1. VTcO4 (#7): r2SCAN+U mass density 5.69 g cm⁻³
2. LiOH·H2O (#8): r2SCAN+D4 mass density 1.55 g cm⁻³ [experimental value: LiOH(H2O) (monoclinic, C2/m): density = 1510 kg/m³ (298 K)]
3. TlSbTe2 (R-3m): r2SCAN ΔHf -0.3 eV/atom
4. cesium chromium trichloride (#15): r2SCAN+U ΔHf -1.8 eV/atom
5. Se4SCl2 (#5): r2SCAN+rVV10 atomic volume 27 Å³/atom
6. Na3AlH6 (P21/c): PBE ΔHf -0.2 eV/atom [experimental value: formation enthalpy = -238 kJ/mol, or -0.247 eV per atom]
7. Rb2PdBi2 (#63): r2SCAN+rVV10 atomic volume 36 Å³/atom
8. Cs2PbSn (#15): r2SCAN mass density 4.89 g cm⁻³, energy above the convex hull of competing phases 11 meV/atom, energy of cohesion 2.26 eV/atom
9. Mn4F11 (#1): r2SCAN+U+rVV10 ΔHf -2.7 eV/atom
10. Sc2PtC (#194): r2SCAN magnetization M 0.0 μB per atom
11. Na2CdH4 (#40): r2SCAN magnetization M 0.0 μB per atom
12. Zr3Pt3As4 (#220): r2SCAN+rVV10 magnetization M 0.0 μB per atom